DFT (PBEsol) gives Ru3W (space group P63/mmc, no. 194) a density of states within about 0.2 eV of the Fermi level of 1.019 states/eV per atom.
rev-vdW-DF2 predicts that a TiAg2BaS4(010) slab (space group I222, no. 23) (7.0 Å thick film) (remark: doubtful: it includes the strain energy of another functional's geometry) has a surface energy of 0.4 J/m².
PBE+D3(BJ) gives a freestanding sheet of MoSSe (space group Cm, no. 8) (4 layers thick) (remark: doubtful) an electron affinity of 4.2 eV.
PBEsol+D3 predicts that a sheet of brucite MgH2O2 (space group P-3m1) (5 layers) has a hole mass (harmonic mean over directions) of 0.983 m_e.
rev-vdW-DF2 predicts that a neutral Mo-on-Ti antisite in TiMoSeTe3 (space group P3m1) (24-atom cell, from the pure elements) has a formation energy of 1.6 eV.
DFT (PBE) predicts that a GaCsS2-mC16(001) slab (11.1 Å thick film) has an electron affinity of 2.6 eV.
PET-OMat-S (machine-learned potential) gives substitutional Sb on the Ge site (Sb(Ge)) (site 1 of 6) in SnSiGe2 (space group P3m1, no. 156) (sublattice concentration 1/18) a substitution energy of 0.4 eV.
PET-OMat-S (machine-learned potential) gives Co4C (space group Pm-3m, no. 221) a formation energy of 0.2 eV per atom.
DFT-LDA gives a freestanding sheet of GeBiSbTe4 (space group P21/m, no. 11) (1 ML) (remark: doubtful: it includes the strain energy of another functional's geometry) a formation energy of -0.1 eV per atom.
DFT (PBEsol) gives substitutional N on the S site (N(S)) in Zn6SSe5 (space group P3m1, no. 156) (sublattice concentration 1/4) a theoretical widest gap near the Fermi level of 1.237 eV and a theoretical gap between filled and empty levels of 0.000 eV.
Experimentally, MgLa2TiO6 (P21/c) has a volume of 12.10 Å³/atom (diffraction). MACE-MPA-0 (machine-learned potential) predicts that MgLa2TiO6 (space group P21/c) has a volume of 12 Å³ per atom.
rVV10 gives substitutional Br on the S site (Br(S)) in Sn2SSe (space group Pmn21, no. 31) (sublattice concentration 1/8) a substitution energy of 0.1 eV.